Simulation summary

With PET-OMAD-S+D3(BJ) (machine-learned potential), we obtain for KLiZrS₃ (potassium lithium zirconium sulfide) (Cmcm) a frequency of the lowest Γ-point optical mode (negative values denote imaginary frequencies) of 62.38 cm-1.
Calculations on Na₅Cl₄Br (R3̄m) (-2.25% biaxial strain in the (0001) plane, other dimensions held) with PET-OMat-S (machine-learned potential) yield a total energy per atom referenced to zero strain of 4.141 meV per atom and an average in-plane normal stress (+ tensile, − compressive) of -1.322 GPa.
With GGA-PBE, we obtain for RbNaTiF6 (F-43m) a frequency of the lowest Γ-point optical mode (negative values denote imaginary frequencies) of 73.80 cm-1 and a mean high-frequency relative permittivity of 2.087.
With HSE06 hybrid DFT, we obtain for Rb₂ReF₆ (rubidium rhenium fluoride) (P3̄m1) a maximum local spin moment of 1.544 μ_B.
Calculations on Mn₄Ga₅Sn intermetallic (P4/m) with GGA-PBE yield a lattice parameter a of 6.366 angstrom and a c lattice constant of 3.775 angstrom.
Calculations on Mn₂NiGaN (manganese nickel gallium nitride) (P4/mmm) with DFT-LDA (remark: doubtful: it includes the strain energy of another functional's geometry) yield a formation enthalpy of -0.42 eV per atom.
With RPBE, we obtain for zirconium titanate (ZrTiO₄) (Pmc2₁) a formation enthalpy of -3.10 eV per atom. In the lab, ZrTiO4 (alloy, Pbcn) shows a formation enthalpy of -2024 kJ/mol (298.15 K, oxide-melt solution calorimetry).
Calculations on CoPtSi₂ (cobalt platinum silicide) (P4/mmm) with GGA-PBEsol yield a calculated E_gap of 0.00 eV.
Calculations on Sb₄S₃Te₃ (C2/m) (+2% biaxial strain in the (001) plane) with r2SCAN+D4 yield a mean atomic volume of 30.4 Å³ per atom.
With vdW-DF-cx, we obtain for Hf₂ZrTi₂N₅ (hafnium zirconium titanium nitride) (Imm2) (+1% biaxial strain in the (001) plane) a DOS near E_F (about ±0.2 eV) of 0.362 states/eV per atom, a total energy per atom referenced to zero strain of 3.652 meV per atom and an average in-plane normal stress (+ tensile, − compressive) of 5.075 GPa.
Calculations on CuSn₃O₄ (copper tin oxide) (P4mm) (+4.5% biaxial strain in the (100) plane, other dimensions held) with rev-vdW-DF2 (remark: doubtful) yield a total energy per atom referenced to zero strain of 15.86 meV per atom.
Calculations on MgZnTe₂ (magnesium zinc telluride) (P3m1) (+2.4% biaxial strain in the (0001) plane, other dimensions held) with GGA-PBEsol yield a reciprocal of the direction-averaged inverse hole effective mass of 0.289 m_0, a total energy per atom referenced to zero strain of 8.870 meV per atom and an average in-plane normal stress (+ tensile, − compressive) of 2.084 GPa.